Ba₂Ru₂As₂N (C2/m) was studied in DFT (r2SCAN), where its volume equals 21.9 Å³ per atom. Within r2SCAN+rVV10, BaHgSnSe₄ (Ama2) is found to have a volume of 31.3 Å³ per atom. Ca₂CuP (P2₁/m) was studied in DFT (r2SCAN), where its volume equals 22.2 Å³ per atom. NaLiPdO₂ (Imm2) was studied in DFT (r2SCAN), where its volume equals 12.2 Å³ per atom. Within DFT (r2SCAN), Ba₈CaAu₄ (C2/m) is found to have a volume of 49.1 Å³ per atom. K₆Be₄O(CO₃)₆ (R3̄) was studied in DFT (r2SCAN), where its volume equals 14.1 Å³ per atom. In the lab, it shows a volume of 14.10 Å³/atom (diffraction). NiPd₁₄Ag (Amm2) was studied in DFT (r2SCAN), where its volume equals 14.9 Å³ per atom. Within r2SCAN+rVV10, Rb2PaI5F (I4mm) is found to have a volume of 43.1 Å³ per atom. Within DFT (r2SCAN), Ti2Sb (Pnma) is found to have a volume of 18.8 Å³ per atom. Within DFT (r2SCAN), Ba₃Tm₂O₅F₂ (I4/mmm) is found to have a volume of 17.5 Å³ per atom. MgVPt₂ (P4/mmm) was studied in DFT (r2SCAN), where its volume equals 15.0 Å³ per atom. SrHfSb2 (R3m) was studied in r2SCAN+rVV10, where its volume equals 30.0 Å³ per atom. Na₃PO₄ (Pmn2₁) was studied in DFT (r2SCAN), where its volume equals 13.6 Å³ per atom. Within DFT (r2SCAN), Ba₂Pd₃Al₉ (C2/c) is found to have a volume of 19.1 Å³ per atom. Within DFT (r2SCAN), La2FePd3As4 (P-4m2) is found to have a volume of 19.5 Å³ per atom. Na₃PbIn₃Br₈ (R3̄m) was studied in r2SCAN+rVV10, where its volume equals 32.3 Å³ per atom.